Compound & Space group & System & expt. & Theory & Remark & Result \\
\hline
HgIn$_2$Pt$_3$ & P4/mmm, no. 123 & - & - & DFT-r2SCAN & - & density of states within about 0.2 eV of the Fermi level 0.429 states/eV per atom \\
Cu$_6$TaTi$_2$ & P6/mmm, no. 191 & P = 4.5 GPa & - & LDA (VWN) & - & density of states within about 0.2 eV of the Fermi level 0.494 states/eV per atom \\
CuMoZr$_6$ & Pmmm, no. 47 & - & - & DFT-HSE06 & - & density of states within about 0.2 eV of the Fermi level 0.857 states/eV per atom \\
HfNb2MoC4 & C2/m & +1.5% uniaxial strain along [001], other dimensions held & - & DFT-PBEsol & - & density of states within about 0.2 eV of the Fermi level 0.419 states/eV per atom; energy relative to the unstrained cell 3.858 meV/atom; uniaxial stress, positive in tension 7.448 GPa \\
TaCo2Al & Fm-3m & -1% biaxial strain in the (110) plane & unstrained TaCo2Al (Fm-3m): ordered moment = 0.75 μB (for Co) & DFT-PBEsol & - & density of states within about 0.2 eV of the Fermi level 0.498 states/eV per atom; mean Fermi velocity 2.715 10⁵ m/s; spin polarisation near the Fermi level 7.56 %; largest spin moment on one atom 0.950 μB; magnetocrystalline anisotropy (positive for an easy axis) 0.020 meV/atom; magnetocrystalline anisotropy per volume (positive for an easy axis) 0.257 MJ/m³ \\
CuNi$_6$Pt & P4/mmm, no. 123 & - & - & HSE12 & - & density of states within about 0.2 eV of the Fermi level 0.269 states/eV per atom; spin polarisation near the Fermi level -38.00 %; largest spin moment on one atom 1.307 μB \\
CSiTiW & R3m, no. 160 & - & - & DFT-PBEsol & - & density of states within about 0.2 eV of the Fermi level 0.747 states/eV per atom; mean Fermi velocity 3.918 10⁵ m/s \\
BiCu$_2$InNi$_2$ & P$\bar{6}$m2, no. 187 & - & - & WC & - & density of states within about 0.2 eV of the Fermi level 0.317 states/eV per atom \\
CoPtSi$_2$ & Pmc2$_1$, no. 26 & - & - & rVV10 & - & density of states within about 0.2 eV of the Fermi level 0.260 states/eV per atom \\
bcc Y & - & P = 2 GPa & - & TM & - & density of states within about 0.2 eV of the Fermi level 2.438 states/eV per atom; mean Fermi velocity 2.756 10⁵ m/s \\
Al$_2$Ti$_2$W & C2/m, no. 12 & P = 5 GPa & - & HSEsol & - & density of states within about 0.2 eV of the Fermi level 0.463 states/eV per atom \\
BiIn$_3$Pd$_2$ & Fmm2, no. 42 & - & - & DFT-r2SCAN & - & density of states within about 0.2 eV of the Fermi level 0.364 states/eV per atom; shear modulus (Hill average) 32.24 GPa; Young's modulus (Hill average) 86.02 GPa; Poisson's ratio (Hill average) 0.334; longitudinal speed of sound in a polycrystal 3.605 km/s; transverse speed of sound in a polycrystal 1.800 km/s \\
Al$_4$NbPt$_2$W$_2$ & C222, no. 21 & P = 4 GPa & - & HSE03 & - & density of states within about 0.2 eV of the Fermi level 0.501 states/eV per atom \\
Al$_2$Ba$_3$In$_4$ & C2/m, no. 12 & - & - & DFT-PBEsol & - & density of states within about 0.2 eV of the Fermi level 0.510 states/eV per atom \\
AgV$_7$ & I4/mmm, no. 139 & - & - & SCAN+rVV10 & - & density of states within about 0.2 eV of the Fermi level 1.002 states/eV per atom \\
As$_4$Ga$_2$MgSr$_2$ & C2/m, no. 12 & [100], [010] shear strain component = +1.5% & - & DFT-PBEsol & - & density of states within about 0.2 eV of the Fermi level 0.192 states/eV per atom; energy relative to the unstrained cell 0.450 meV/atom; shear stress 0.412 GPa \\
BaCu & Pnma & - & - & WC & - & density of states within about 0.2 eV of the Fermi level 0.642 states/eV per atom \\
NbPt$_3$ & Pm$\bar{3}$m, no. 221 & +1.5% [001] uniaxial strain, lateral dimensions fixed & - & DFT-PBEsol & - & density of states within about 0.2 eV of the Fermi level 1.366 states/eV per atom; mean Fermi velocity 2.498 10⁵ m/s; energy relative to the unstrained cell 3.908 meV/atom; uniaxial stress, positive in tension 5.542 GPa \\
NiAu3 & I4/mmm & - & - & DFT-PBEsol & doubtful: the average over energy may be far from the value at the Fermi level itself, and can even change the other way & density of states within about 0.2 eV of the Fermi level 0.569 states/eV per atom \\
Fe$_3$Ge$_2$Zn & P6/mmm, no. 191 & - & - & DFT (LDA) & - & density of states within about 0.2 eV of the Fermi level 0.618 states/eV per atom; spin polarisation near the Fermi level -38.24 %; largest spin moment on one atom 1.596 μB \\
TaPt7 & C2/m & - & - & r²SCAN-L & - & density of states within about 0.2 eV of the Fermi level 0.729 states/eV per atom \\
IrS$_2$Ti$_6$ & P$\bar{6}$2m, no. 189 & - & - & MS2 & - & density of states within about 0.2 eV of the Fermi level 0.549 states/eV per atom \\
In$_4$Mn$_2$Sc & I4/mmm, no. 139 & - & - & DFT-r2SCAN & - & density of states within about 0.2 eV of the Fermi level 0.611 states/eV per atom; spin polarisation near the Fermi level -19.58 %; shear modulus (Hill average) 28.67 GPa; Young's modulus (Hill average) 73.99 GPa; elastic constant C11 96.87 GPa; elastic constant C12 62.71 GPa \\
Co$_3$Ir$_2$ & I4/mmm, no. 139 & - & - & DFT-r2SCAN & doubtful & density of states within about 0.2 eV of the Fermi level 1.204 states/eV per atom; spin polarisation near the Fermi level -10.07 %; largest spin moment on one atom 1.807 μB \\
CoFe$_3$Ni$_4$ & P4/mmm, no. 123 & [100], [001] shear strain component = +1.5% & - & SOGGA & - & density of states within about 0.2 eV of the Fermi level 0.751 states/eV per atom; spin polarisation near the Fermi level -45.18 %; largest spin moment on one atom 2.523 μB \\
TiW2Al6 & C222 & at 3 GPa & - & DFT (LDA) & - & density of states within about 0.2 eV of the Fermi level 0.794 states/eV per atom \\
Ge$_3$La$_4$Si & Cm, no. 8 & - & - & DFT-r2SCAN & - & density of states within about 0.2 eV of the Fermi level 0.802 states/eV per atom; shear modulus (Hill average) 40.89 GPa; Young's modulus (Hill average) 101.9 GPa; Poisson's ratio (Hill average) 0.246; longitudinal speed of sound in a polycrystal 4.425 km/s; transverse speed of sound in a polycrystal 2.566 km/s \\
Pd$_2$Si$_4$Zr$_3$ & C2/m, no. 12 & - & - & r²SCAN-L & - & density of states within about 0.2 eV of the Fermi level 0.400 states/eV per atom \\
Mn2CoPd6 & Fmmm & - & - & DFT-PBEsol & - & density of states within about 0.2 eV of the Fermi level 0.961 states/eV per atom; spin polarisation near the Fermi level -4.13 %; largest spin moment on one atom 3.578 μB \\
Se$_5$Sn$_2$TeZr & P3m1, no. 156 & at the lattice parameters of Sn$_2$TiSe$_5$Te & - & r²SCAN+rVV10 & - & density of states within about 0.2 eV of the Fermi level 0.146 states/eV per atom \\
Co6Al & R-3 & - & - & DFT-r2SCAN & - & density of states within about 0.2 eV of the Fermi level 0.970 states/eV per atom; spin polarisation near the Fermi level -69.64 %; largest spin moment on one atom 1.903 μB \\
FeHf$_3$Ir$_2$ & P4/mmm, no. 123 & biaxial ε$_∥$ = +1.2%, (001) plane & - & DFT (LDA) & doubtful & density of states within about 0.2 eV of the Fermi level 0.755 states/eV per atom \\